Calculated properties

compound & space group & case & theory & remark & result & experimental value \\
\hline
KCrCl3 & C2/c & - & r²SCAN+U+rVV10 & - & net moment 0.0 μB/atom & - \\
Ra$_2$PbSn$_2$S$_5$ & P-1, no. 2 & - & r²SCAN+rVV10 & - & density 5.98 g/cm³; energy above competing phases 27 meV/atom; cohesive energy 4.15 eV/atom & - \\
NbRuGe & Pnma, no. 62 & without spin polarization & DFT-r2SCAN & - & calculated band gap 0.0 eV & - \\
Mn$_4$AuZn & P4/mmm, no. 123 & - & DFT-r2SCAN & - & density 8.91 g/cm³; cohesive energy 3.19 eV/atom; states at Fermi level 0.233 per eV per atom & - \\
BaBeSiO$_4$ & P6$_3$, no. 173 & - & DFT-HSE06 & - & calculated band gap 6.5 eV & - \\
U6Se5S7 & Amm2 & - & DFT-r2SCAN & - & energy of formation -1.7 eV/atom & - \\
Co$_4$Fe$_5$Ge$_3$O$_{16}$ & Cm, no. 8 & - & r²SCAN+U & - & calculated band gap 0.9 eV & - \\
Ta5Ni13Se2 & Immm & no spin & r²SCAN+rVV10 & - & volume 14 Å³/atom & - \\
U$_4$NbN$_5$ & I4/m, no. 87 & - & DFT-r2SCAN & - & volume 14 Å³/atom & - \\
Gd2Cr2C3 & C2/m & double counting: fixed, kelvin: 600 & PBEsol+DMFT at 600 K with a fixed double counting & - & magnetic ions' share of the states at the poorer edge of the gap by DMFT, taken as 0 if there is no gap or a wide band sets it 0.0 % & - \\
TlLaO$_2$ & R-3m, no. 166 & - & r²SCAN+rVV10 & - & volume 19 Å³/atom & - \\
Eu$_3$Ga$_8$ & Immm, no. 71 & - & DFT-PBE & - & volume 22 Å³/atom & volume = 22.65 Å³/atom (diffraction) \\
KTiF$_5$ & Imma, no. 74 & - & DFT-r2SCAN & - & volume 15 Å³/atom & - \\
GaSBr & Pca2$_1$, no. 29 & - & DFT-PBE & - & density 3.20 g/cm³; energy above competing phases -25 meV/atom; cohesive energy 3.12 eV/atom & - \\
SmCuO$_3$ & Pnma, no. 62 & - & DFT-r2SCAN & - & density 7.83 g/cm³; energy above competing phases 5 meV/atom & - \\
(C$_2$H$_7$N)(C$_2$N$_2$S$_4$) & P1, no. 1 & - & r²SCAN+D4 & - & volume 15 Å³/atom & - \\
Te$_6$ICl$_2$ & Cm, no. 8 & - & r²SCAN+rVV10 & - & energy of formation -0.2 eV/atom & - \\
Sr2PbFeO6 & I4/m & - & r²SCAN+U & - & density 6.76 g/cm³; energy above competing phases 61 meV/atom & - \\
BeAlMoO$_4$ & Pnma, no. 62 & - & r²SCAN+U & - & shear modulus 119.7 GPa; Young's modulus 304 GPa & - \\
Mg2ZrBr6 & P-3m1 & - & r²SCAN+rVV10 & the magnetic order is undecided & largest atomic moment 0.42 μB; magnetisation 0.00 T; size of the spin polarisation at Fermi level 0.0 %; lead of parallel spins over the best other order -5 meV per magnetic atom & - \\
LiMgH$_3$ & R3c, no. 161 & - & DFT-r2SCAN & - & density 1.22 g/cm³; energy above competing phases 9 meV/atom; cohesive energy 2.40 eV/atom & - \\
Li$_6$NBr$_3$ & Fm-3m, no. 225 & - & DFT-PBE & - & volume 18 Å³/atom & volume = 17.59 Å³/atom (diffraction) \\
PtS$_2$O$_7$ & Pnc2, no. 30 & - & DFT-HSE06 & - & calculated band gap 3.6 eV & - \\
RaMnCrO$_4$ & Cc, no. 9 & - & DFT-r2SCAN & - & volume 17 Å³/atom & - \\
PrFeCo$_4$ & Cmmm, no. 65 & - & DFT-r2SCAN & - & energy of formation 0.0 eV/atom & - \\
Ni$_2$MnTeO$_6$ & R3, no. 146 & - & DFT-r2SCAN & - & largest atomic moment 4.02 μB; magnetisation 0.11 T; lead of parallel spins over the best other order -50 meV per magnetic atom & - \\
LiSiBO4 & C2221 & - & DFT-r2SCAN & - & density 2.75 g/cm³; cohesive energy 6.15 eV/atom & - \\
TiMnSn$_4$ & P6$_2$22, no. 180 & - & DFT-r2SCAN & - & density 7.33 g/cm³; energy above competing phases 36 meV/atom; cohesive energy 3.60 eV/atom; states at Fermi level 0.43 per eV per atom & - \\
calcite-type FeBO3 & R-3c & - & DFT-r2SCAN & - & density 4.26 g/cm³; energy above competing phases 1 meV/atom; cohesive energy 5.99 eV/atom & density = 4.28 g/cm³ (trigonal, 298 K, X-ray density) \\
Co23B6 & Fm-3m & - & DFT-r2SCAN & the magnetic order is undecided & largest atomic moment 2.23 μB; magnetisation 1.44 T; size of the spin polarisation at Fermi level 54 % & - \\
CrF$_3$ & P4$_2$/mnm, no. 136 & - & r²SCAN+U & - & density 3.85 g/cm³; energy above competing phases 37 meV/atom & CrF3 (rhombohedral, R-3c): density = 3.8 g/cm³ \\
CoFeVO5 & C2/m & - & r²SCAN+U & - & largest atomic moment 3.92 μB; magnetisation 0.00 T; lead of parallel spins over the best other order -50 meV per magnetic atom & - \\